PET-MAD-S 1.6 (machine-learned potential) gives Ti2W3CN4 in P3m1, #156 a bulk elastic modulus of 274 GPa. DFT-PBE predicts that CuFeCl4 in Cmmm has a density of states within about 0.2 eV of the Fermi energy of 0.701 states/eV per atom, a spin polarisation of the electronic states near the Fermi level of -6.59 % and a largest atomic spin magnetic moment of 3.625 μB. DFT-r2SCAN predicts that NiFe in P4/nmm has a magnetic moment per atom of 1.70 μB per atom. As measured, Fe0.5Ni0.5 (alloy, Fm-3m) has a saturation moment per atom of 1.65 μB (magnetisation). DFT (LDA) gives cobalt ferrite in Fd-3m, #227 (at 20 GPa) a density of states within about 0.4 eV of the Fermi energy of 0.875 states/eV per atom, a spin polarisation of the electronic states near the Fermi level of -77.33 % and a largest atomic spin magnetic moment of 2.027 μB. BLYP gives cubic perovskite barium zirconate (at 5 GPa) a V/N of 15.1 Å³/atom. Experimentally, BaZrO3 (Pm-3m) at ambient pressure has a volume of 14.73 Å³/atom (diffraction). DFT-PBE gives Ru5GeSi2 in P2/m, #10 a computed band gap of 0.00 eV. DFT-PBE predicts that Zn6AlSn in R-3m has an E_form of 0.11 eV atom⁻¹. DFT-PBE gives a sheet of germanium selenide (+3% biaxial strain in its plane) a lowest zone-centre optic mode frequency (negative when imaginary) of 72.59 cm^-1. MACE-MPA-0 (machine-learned potential) predicts that NiAg in R-3m, #166 (remark: without LO-TO splitting) has a highest phonon wavenumber at q = 0 (without LO–TO splitting) of 211 cm^-1. DFT-PBEsol gives AlBN2 in P3m1 (-2% uniaxial strain along [11-20]) a hole effective mass (harmonic mean over directions) of 0.858 m_e, an E_strained − E_unstrained of 4.023 meV atom⁻¹ and a uniaxial stress σ (positive in tension) of -7.446 GPa. SevenNet-l3i5 (machine-learned potential) gives zirconium titanate in Pmn21, #31 a V/N of 12.0 Å³/atom. DFT-PBEsol gives B2 TiPt in Pm-3m a density of states within about 0.2 eV of the Fermi energy of 1.378 states/eV per atom.